Simulation summary

When Au1 K1 Na2 O1 (P4/mmm) is calculated with DFT (LDA), the atomic volume is 20.5 Å³/atom. We ran PET-OMat-S (machine-learned potential) on Al8 Nb3 (C2/m) and found that its atomic volume is 16.2 Å³/atom. When ordered Cu₂Si₀.₅Ge₀.₅O₄ (I4̄m2) is calculated with DFT-PBEsol, the atomic volume is 10.7 Å³/atom. When CoZn4O5 (Immm) is calculated with DFT-PBE, the atomic volume is 10.1 Å³/atom. When hcp lanthanum (P6₃/mmc) is calculated with DFT-PBE, the atomic volume is 37.7 Å³/atom. Measurements on La (Fm-3m) find a volume of 37.13 Å³/atom (diffraction). When HfTiO4 (P21212) is calculated with MACE-MPA-0 (machine-learned potential), the atomic volume is 11.5 Å³/atom. We ran PET-OMat-S (machine-learned potential) on Fe1 Ni1 Si2 (P2₁) and found that its atomic volume is 11.0 Å³/atom. When Al1 In2 P2 Sb1 (Imm2) is calculated with DFT (r2SCAN), the atomic volume is 26.8 Å³/atom. When Cu1 Mg1 (P4mm) is calculated with MACE-MPA-0 (machine-learned potential), the atomic volume is 16.1 Å³/atom. When In3 P1 Sb2 (Imm2) is calculated with SevenNet-0 (machine-learned potential), the atomic volume is 33.0 Å³/atom. When ordered Ga₀.₇₅Al₀.₂₅P (Amm2) is calculated with DFT (r2SCAN), the atomic volume is 20.3 Å³/atom. When CaZn3O4 (Amm2) is calculated with PET-OMAD-S (machine-learned potential), the atomic volume is 13.5 Å³/atom. When quartz (silicon dioxide) (P3₂21) is calculated with DFT-PBEsol, the atomic volume is 12.9 Å³/atom. In the lab, SiO2 (P3221) shows a volume of 12.58 Å³/atom (diffraction). When In1 O3 Sc1 (R3̄) is calculated with DFT-PBE, the atomic volume is 12.5 Å³/atom. We ran PET-MAD-S 1.6+D3(BJ) (machine-learned potential) on MoSe2 (Cm) and found that its atomic volume is 20.6 Å³/atom. We ran DFT-PBE on ordered Hf₀.₅Zr₀.₅C (R3̄m) and found that its atomic volume is 12.8 Å³/atom. When rubidium cadmium bromide (Pm3̄m) is calculated with DFT (r2SCAN), the atomic volume is 33.4 Å³/atom. When Hf1 Se2 Sn1 Te2 (Pm) is calculated with PBE+D3(BJ), the atomic volume is 28.5 Å³/atom. When MgCdIn4S8 (F-43m) is calculated with DFT-PBE, the atomic volume is 23.5 Å³/atom. When Fe4 Ni1 (C2/m) is calculated with EAM (force field), the atomic volume is 11.3 Å³/atom. We ran CHGNet 0.3.0 (machine-learned potential) on As2 Co2 Sr1 (I4/mmm) and found that its atomic volume is 18.5 Å³/atom. We ran PET-OMAD-S (machine-learned potential) on ordered LuSe₀.₇₅S₀.₂₅ (Pm3̄m) and found that its atomic volume is 21.0 Å³/atom. We ran DFT-PBE on K2 Pb7 (P3̄m1) and found that its atomic volume is 36.5 Å³/atom. When manganese disulfide (P1̄) is calculated with PET-OMat-S+D3(BJ) (machine-learned potential), the atomic volume is 15.6 Å³/atom. In the lab, MnS2 (Pa-3) shows a volume of 18.76 Å³/atom (diffraction). When ordered Cd₀.₅Zn₀.₅Al₁.₅Ga₀.₅O₄ (P1̄) is calculated with MACE-MPA-0 (machine-learned potential), the atomic volume is 10.6 Å³/atom. We ran SevenNet-l3i5 (machine-learned potential) on NbMoV2S8 (Pmmm) and found that its atomic volume is 18.8 Å³/atom. When Ag1 Ca3 (Pm3̄m) is calculated with PET-OMat-S (machine-learned potential), the atomic volume is 32.7 Å³/atom. We ran PET-MAD-S 1.6 (machine-learned potential) on ordered Hf₀.₈Ti₀.₂N (I4/mmm) and found that its atomic volume is 11.3 Å³/atom. When ordered Mg₀.₅Cd₀.₅Sn₀.₅Ge₀.₅O₃ (R3) is calculated with DFT-PBEsol, the atomic volume is 11.0 Å³/atom. When Al5 Zn2 (C2/m) is calculated with SevenNet-0 (machine-learned potential), the atomic volume is 16.2 Å³/atom. When cubic gallium(III) phosphide is calculated with DFT (r2SCAN), the atomic volume is 20.3 Å³/atom. When it is measured, the volume is 20.24 Å³/atom (diffraction). We ran DFT (r2SCAN) on Mg2SiGeAs4 (I-4) and found that its atomic volume is 24.0 Å³/atom.